DFT results

compound & symmetry & system & measured & functional & remark & result \\
\hline
Ru-Co-Ni compound Ru$_{2}$CoNi & P4/mmm, No. 123 & - & - & rSCAN & doubtful & mean Fermi velocity ⟨v$_{F}$⟩ 3.919 10⁵ m/s \\
CoCuSbP & P3m1, No. 156 & - & - & r²SCAN & - & E$_{f}$ -0.04 eV per atom \\
Hf$_{3}$GeSi$_{2}$N$_{8}$ & Pm, No. 6 & - & - & GLLB-SC & - & electron band mass 0.41 mₑ \\
AlBN$_{2}$ & P$\bar{4}$m2, No. 115 & biaxial ε$_{∥}$ = +2%, (100) plane & - & r²SCAN & - & energy difference ΔE with respect to the unstrained lattice 13.18 meV per atom; mean in-plane stress σ$_{∥}$ (positive = tensile) 12.87 GPa \\
elemental iron & Im$\bar{3}$m, No. 229 & - & bulk modulus = 168.3 GPa (isothermal) & LDA & - & compression modulus 255 GPa \\
ferroelectric sodium nitrite & - & uniaxial strain ε = +1% along [010] & unstrained NaNO2 (Imm2): volume = 13.83 Å³/atom (diffraction) & PET-OMAD-S (machine-learned potential) & - & mean atomic volume 13.4 Å³ per atom \\
BiSbSeTe$_{2}$ & - & isolated sheet, in-plane ε$_{xx}$ = ε$_{yy}$ = +1.5% & - & PET-OMat-S (machine-learned potential) & without LO-TO splitting & highest-frequency Γ mode without LO–TO splitting 167 1/cm \\
SnSi$_{2}$Ge$_{3}$ & Cc, No. 9 & - & - & r²SCAN & - & reciprocal of the direction-averaged inverse hole effective mass 0.128 mₑ; energy difference ΔE with respect to the Imm2 ordered configuration -2.980 meV per atom \\